{"formula": "tetragonal iron(II) oxide", "sg": "P4_2/mmc", "experimental value": "FeO (Fm-3m): ordered moment = 4.03 μB (for Fe, for the composition Fe₀.₉₉O, at 8 K, by neutron diffraction, on a powder)", "xc": "DFT-r2SCAN", "remark": "not the ground state", "N(E) within ~0.4 eV of E_F [states/eV per atom]": 0.371, "spin polarization near E_F [%]": -92.21, "maximum local spin moment [μB]": 3.462}
{"formula": "orthorhombic ordered Ga0.5Al0.5Sb", "sg": "Pmc2_1", "xc": "DFT-r2SCAN", "directionally averaged hole effective mass (harmonic mean) [mₑ]": 0.157}
{"formula": "rhombohedral ZnSiAsBi", "sg": "R3m", "case": "P substitutional on As, 1 in 7", "xc": "DFT-PBEsol", "N(E) within ~0.4 eV of E_F [states/eV per atom]": 0.076}
{"formula": "4H-SiC", "sg": "P63mc", "case": "(10-10) surface, 8.0 Å film, hydrogen-capped", "xc": "PBEsol+D3(BJ)", "ionization potential (IP) [eV]": 4.90}
{"formula": "tetragonal titanium disulfide", "sg": "I4_1/amd", "case": "neutral vacancy on the S sublattice, 24-atom cell", "xc": "DFT-PBEsol", "mean outward relaxation of the nearest neighbours around the defect [Å]": 0.292, "maximum host-atom displacement Δr_max [Å]": 0.344}
{"formula": "rhombohedral ordered In0.5Al0.5N", "sg": "R3m", "case": "neutral vacancy on the N sublattice (next to 3 Al and 1 In), 28-atom cell", "xc": "PBE+D4", "remark": "doubtful", "total magnetization of the cell [μB]": 0.003, "maximum local spin moment [μB]": 0.000}
{"formula": "monoclinic zinc germanium nitride", "sg": "P2_1/c", "case": "(010)-oriented surface, 9.6 Å film", "xc": "DFT (LDA)", "remark": "doubtful: it includes the strain energy of another functional's geometry", "surface energy σ [J m-2]": 1.55}
{"formula": "hexagonal Ga2InAu2", "sg": "P6_3/mmc", "xc": "DFT-r2SCAN", "N(E) within ~0.2 eV of E_F [states/eV per atom]": 0.324}
{"formula": "GeSi2N4", "sg": "P21/m", "case": "(010) surface, 5.9 Å film", "xc": "DFT-PBEsol", "surface energy σ [J m-2]": 2.50}
{"formula": "thortveitite-type indium germanate", "sg": "C2/m", "case": "(110)-oriented surface, 15.9 Å film", "experimental value": "bulk In2Ge2O7 (C2/m): band gap = 4.43 eV", "xc": "HSE06@PBE", "calculated lowest direct bandgap [eV]": 3.307}
{"formula": "orthorhombic AuCoTi2Ge2", "sg": "Pmn2_1", "xc": "MACE-MPA-0 (machine-learned potential)", "ΔH_f [eV atom⁻¹]": -0.47}
{"formula": "rhombohedral SnPbSe2Te", "sg": "R3m", "case": "two-dimensional structure, 1 layer", "xc": "rVV10", "remark": "doubtful", "work function φ [eV]": 5.92}
{"formula": "rhombohedral NbTaLi2O6", "sg": "R3", "case": "Mo substitutional on Nb, 1 in 4", "xc": "DFT-PBE", "cell length a [Å]": 5.182, "unit-cell parameter c [Å]": 13.93, "avg. dopant–NN distance (6 neighbors) [Å]": 1.981, "ΔV/V (per-atom volumes) [%]": -0.469}
{"formula": "cubic ordered Mg0.25Zn0.75O", "sg": "P-43m", "xc": "DFT-PBEsol", "atomic volume [Å^3/atom]": 11.8}
{"formula": "monoclinic Mn2Cu4SiGeS8", "sg": "Pm", "xc": "RPBE", "maximum local spin moment [μB]": 4.043}
{"formula": "orthorhombic Ta5Ge3", "sg": "Fmmm", "case": "Ga substitutional on Ge (9-fold site), 1 in 12", "xc": "DFT-PBE", "energy of substitution [eV]": -0.03}
{"formula": "Ca4SnPbO8", "sg": "P2/m", "xc": "DFT-PBEsol", "calculated electronic band gap [eV]": 2.03}
{"formula": "tetragonal Ni9PtFeMn", "sg": "P4mm", "xc": "DFT-r2SCAN", "remark": "doubtful: it includes the strain energy of another functional's geometry", "ΔH_f [eV atom⁻¹]": -0.13}
{"formula": "rock salt scandium nitride", "sg": "Fm-3m", "case": "neutral vacancy on the Sc sublattice, 32-atom cell", "xc": "DFT-PBE", "N(E) within ~0.4 eV of E_F [states/eV per atom]": 0.261}
{"formula": "rock salt lithium chloride", "case": "(110)-oriented surface, 14.3 Å film", "xc": "PBE+D3(BJ)", "E_vac − E_CBM [eV]": 1.53}
{"formula": "tetragonal MoGeSi", "sg": "I4mm", "xc": "DFT-PBE", "atomic volume [Å^3/atom]": 14.5}
{"formula": "KLi3PbO4", "sg": "P-1", "experimental value": "volume = 12.34 Å³/atom (diffraction)", "xc": "DFT-PBEsol", "atomic volume [Å^3/atom]": 12.3}
{"formula": "monoclinic W2NbS6", "sg": "Cm", "xc": "vdW-DF", "remark": "doubtful", "N(E) within ~0.4 eV of E_F [states/eV per atom]": 0.317}
{"formula": "MgHfSi2O7", "sg": "C2", "case": "Ga substituting for Si, 1 in 6", "xc": "DFT-PBE", "total magnetization of the cell [μB]": 1, "maximum local spin moment [μB]": 0.123}
{"formula": "monoclinic AlGa7SbP2As5", "sg": "Pm", "xc": "DFT-r2SCAN", "average electron effective mass [mₑ]": 0.09}
{"formula": "W3MoS8", "sg": "P-6m2", "case": "Sb substituting for S (site 2 of 4), 1 in 24", "experimental value": "Mo0.25W0.75S2 (alloy, P63/mmc): optical gap = 1.9 eV (1 layer, reflectance contrast at room temperature)", "xc": "DFT-HSE06", "calculated max. energy gap near E_F [eV]": 1.034, "calculated E_gap (HOMO-LUMO) [eV]": 0.000, "total magnetization of the cell [μB]": 0.952, "maximum local spin moment [μB]": 0.113}
{"formula": "rhombohedral Al2NP", "sg": "R-3m", "xc": "DFT-PBEsol", "atomic volume [Å^3/atom]": 11.8}
{"formula": "rock-salt CaS", "sg": "Fm-3m", "experimental value": "bulk modulus = 64 GPa (high-pressure equation of state)", "xc": "DFT-PBE", "bulk modulus [GPa]": 57}
{"formula": "ordered Mg0.5Cd0.5Cl2", "case": "neutral vacancy on the Cd sublattice in a sheet, 24-atom cell", "xc": "revPBE+D3", "E_vac − E_CBM [eV]": 5.92}
{"formula": "ferroelectric lithium niobate", "sg": "R3c", "experimental value": "volume = 10.61 Å³/atom (293 K, diffraction)", "xc": "AM05", "atomic volume [Å^3/atom]": 10.7}
{"formula": "monoclinic ordered Sn0.5Ge0.25Si0.25", "sg": "Cm", "case": "(010)-oriented surface, 5.5 Å film", "xc": "r2SCAN+rVV10", "work function φ [eV]": 4.39}
{"formula": "orthorhombic Hf3Ge3N8", "sg": "Imm2", "case": "neutral vacancy on the N sublattice (next to 3 Ge and 1 Hf), 28-atom cell, from the pure elements", "xc": "DFT-r2SCAN", "defect formation enthalpy ΔH_f [eV]": 1.98}